Calculations on ordered Ge0.5Si0.5O2 (Cmmm) (biaxial ε∥ = +2%, (001) plane) with SevenNet-l3i5+D3(BJ) (machine-learned potential) yield a strain energy of 9.143 meV per atom and an average of the two in-plane principal stresses (tension taken as positive) of 8.131 GPa.
With PW91, we obtain for Zr3SiO8 (Amm2) (remark: doubtful: it includes the strain energy of another functional's geometry) a ΔHf of -3.23 eV atom⁻¹.
Experiment gives VSi2 (P6422) a formation enthalpy of -112 kJ/mol (give or take 0.021, by high-temperature calorimetry). Calculations on C40 VSi2 (P6422) with MACE-MPA-0 (machine-learned potential) yield a ΔHf of -0.49 eV atom⁻¹.
With PBE+U, we obtain for LiNiVF6 (P42nm) a calculated E_CBM − E_VBM over the mesh k-points only (may exceed the true Eg, taken as 0 if below 0.1 eV) of 2.60 eV.
With DFT (PBEsol), we obtain for alpha-B (R-3m) (-1.5% uniaxial strain along [1-100]) an average lateral strain of 0.255 %.
With WC, we obtain for a sheet of Hf2VSe6 (-0.5% biaxial strain in its plane) a calculated VBM–CBM gap of 0.00 eV.
With PET-OMAD-S (machine-learned potential), we obtain for ordered In0.5Al0.5P0.5As0.5 (Pmm2) (ε_[001] = +1%, uniaxial) a strain energy of 0.421 meV per atom and a σ_uniaxial (tensile > 0) of 0.577 GPa.
Calculations on MgS2 (R-3m) (+3% shear, axes [0001] and [1-100]) with HSE06@PBE yield a calculated direct band gap of 2.146 eV.
With r2SCAN meta-GGA, we obtain for a sheet of ReMoS4 (+1.6% uniaxial strain in its plane, at right angles to a shortest lattice vector, other dimensions held) a density of states within about 0.2 eV of the Fermi energy of 0.475 states/eV per atom.
With DFT (PBE), we obtain for Fe2CoPdNi4 (C2/m) (ε_[010] = +0.75%, uniaxial) a longest Pd bond length in the first coordination shell of 2.573 Å and an average lateral strain of -0.277 %.
Calculations on YSc4AlN6 (P4mm) (biaxial ε∥ = -2%, (001) plane) with vdW-DF-C09 (remark: doubtful: the average over energy may be far from the value at the Fermi level itself, and can even change the other way) yield a density of states within about 0.4 eV of the Fermi energy of 0.032 states/eV per atom.
In the lab, VO2 (monoclinic M) shows a band gap of 0.7 eV (approximate, insulating low-temperature phase). Calculations on CaCl2-type VO2 with PW91 yield a calculated VBM–CBM gap of 0.00 eV.
In experiments on SnO (P4/nmm), the formation enthalpy is -285.8 kJ/mol (298 K). Calculations on tetragonal SnO with PBE+D3(BJ) yield a ΔHf of -1.34 eV atom⁻¹.
Calculations on NiAuSn8 (C222) (at the lattice parameters of PdAuSn8) with DFT (PBE) yield a density of states within about 0.2 eV of the Fermi energy of 0.402 states/eV per atom.
Calculations on CuBiOTe (P4/nmm) (under biaxial strain of +1% in the (001) plane, other dimensions fixed) with DFT (PBE) yield a strain energy of 1.807 meV per atom and an average of the two in-plane principal stresses (tension taken as positive) of 1.580 GPa.
With r2SCAN meta-GGA, we obtain for In6GaSb7 (R3m) (biaxial ε∥ = -0.8%, (0001) plane) (remark: doubtful) a density of states within about 0.4 eV of the Fermi energy of 0.030 states/eV per atom.